Computed values

Formula; Symmetry; Case; Theory; Remark; Result; lab value
PbRuO3; Pm-3m; at 5 GPa; HSE06 hybrid DFT; -; largest on-site spin moment 1.098 Bohr magnetons; -
CrSBr; -; nanosheet, -1.2% in-plane uniaxial strain perpendicular to the shortest lattice vector; HSE06 hybrid DFT; -; largest on-site spin moment 2.869 Bohr magnetons; -
tetragonal AgErOS; I-4m2; -; r2SCAN meta-GGA; -; largest on-site spin moment 2.921 Bohr magnetons; -
Cr7PtO12; R-3; -; r2SCAN meta-GGA; -; largest on-site spin moment 3.070 Bohr magnetons; -
hexagonal Sn₄Mn₆EuGe₂; P6/mmm; -; PBE+U; -; largest on-site spin moment 6.740 Bohr magnetons; -
trigonal FeSc₅N₆; P-3m1; -; r2SCAN meta-GGA; -; largest on-site spin moment 1.081 Bohr magnetons; -
orthorhombic V₂MoNbSe₈; Pmmm; -; DFT (PBEsol); doubtful; largest on-site spin moment 0.748 Bohr magnetons; -
cubic MoOS; F-43m; [001]–[110] shear strain: +5.4%; DFT (PBEsol); -; "largest on-site spin moment 1.715 Bohr magnetons; strain-induced change in total energy 1.204 meV/atom; shear stress τ 0.509 GPa"; -
NaLiMnF4; P4122; -; PBE+U; -; largest on-site spin moment 4.670 Bohr magnetons; -
KLiCoF4; P63; -; PBE+U; -; largest on-site spin moment 2.750 Bohr magnetons; -
MnO2; Pa-3; spins alternating (001) planes; PBE+U; -; largest on-site spin moment 3.012 Bohr magnetons; MnO2 (P42/mnm): ordered moment = 2.34 μB (for Mn)
paraelectric hexagonal YMnO3; P63/mmc; -; DFT-LDA; -; largest on-site spin moment 3.926 Bohr magnetons; YMnO3 (hexagonal YMnO3 type, P63cm): ordered moment = 3.5 μB (for Mn, neutron diffraction)
cubic Bi₄Pt₄GdLa₃; P-43m; -; DFT (PBE); -; largest on-site spin moment 6.958 Bohr magnetons; -
monoclinic ZnMn₉Mg₂O₁₆; C2; -; PBE+U; -; largest on-site spin moment 4.550 Bohr magnetons; -
NaCrS2; P-3m1; -; HSEsol; -; largest on-site spin moment 3.090 Bohr magnetons; NaCrS2 (O3-type layered, rhombohedral, R-3m): ordered moment = 3 μB (for Cr, quoted experimental value)
FeCl₂; -; nanosheet; HSE06 hybrid DFT; -; largest on-site spin moment 3.660 Bohr magnetons; -
TiBr3; -; sheet; HSE06 hybrid DFT; -; largest on-site spin moment 0.923 Bohr magnetons; -
AgNdO2; I41/amd; -; PBEsol+U; -; largest on-site spin moment 2.844 Bohr magnetons; -
cubic Sn₄Au₄Eu₃; I-43m; -; PBE+U; -; largest on-site spin moment 6.760 Bohr magnetons; -
tetragonal MnS; I-4m2; -; DFT (PBEsol); -; largest on-site spin moment 3.843 Bohr magnetons; MnS (α, Fm-3m): ordered moment = 5 μB (for Mn, 4.2 K)
tetragonal CoO; I-4m2; -; LDA+U; -; largest on-site spin moment 2.562 Bohr magnetons; CoO (NaCl type, Fm-3m): ordered moment = 3.8 μB (for Co, extrapolated to 0 K)
Ni3SeO6; R3; +0.5% biaxial strain in the (10-10) plane; DFT (PBEsol); not the ground state; "largest on-site spin moment 1.537 Bohr magnetons; strain-induced change in total energy 0.462 meV/atom; average in-plane stress (tensile positive) 1.489 GPa"; -
orthorhombic MgEu₄Si₂N₆; Fddd; -; PBE+U; -; largest on-site spin moment 6.740 Bohr magnetons; -
tetragonal Co₂LuF₈; I-42m; -; PBE+U; -; largest on-site spin moment 3.060 Bohr magnetons; -